Computed values

MnAs (Pnma), (100) surface, 8.1 Å film | DFT (PBE) | magnetic moment 1.35 μ_B/atom
L10 NiPt, (1 1 0) slab, 7.6-Å-thick slab | DFT-LDA | magnetic moment 0.36 μ_B/atom
NiAs-type chromium monoantimonide | AM05 | magnetic moment 1.38 μ_B/atom
V3MoO6 (R3, #146) | vdW-DF (remark: doubtful) | magnetic moment 0.30 μ_B/atom
Co2AgCu (Cm, #8) | r2SCAN meta-GGA | magnetic moment 0.90 μ_B/atom
L10 NiFe | r²SCAN+rVV10 | magnetic moment 1.76 μ_B/atom [experimental value: Fe0.5Ni0.5 (alloy, Fm-3m): saturation moment per atom = 1.65 μB (magnetisation)]
RuFe2Ni3 (P4/mmm, #123) | DFT (PBEsol) | magnetic moment 1.18 μ_B/atom
Co (cobalt metal), (0001)-oriented film, ca. 10 Å thick, outermost cobalt exchanged for palladium | DFT (PBEsol) | magnetic moment 1.09 μ_B/atom